K (Im-3m), +2% uniaxial strain along [110] by r2SCAN → volume 77 Å³ per atom [measured: unstrained K (Im-3m): volume 72.23 Å³/atom (78 K, diffraction)]
NbP (P-6m2, No. 187) by optB88-vdW → volume 16 Å³ per atom
BaZn (Pm-3m, No. 221) by PET-OMat-S (machine-learned potential) → volume 35 Å³ per atom
hR3-CaSi2 by PET-OMat-S (machine-learned potential) → volume 23 Å³ per atom [measured: CaSi2 (P-3m1): volume 22.25 Å³/atom (diffraction)]
cubic NbC by PBE → volume 11 Å³ per atom [measured: volume 11.16 Å³/atom (diffraction)]
zinc blende GaSb by r2SCAN+rVV10 → volume 29 Å³ per atom
TiWN (P3m1, No. 156) by PBEsol → volume 12 Å³ per atom
Ti2NbAl5 (P4/mmm, No. 123) by PBEsol → volume 16 Å³ per atom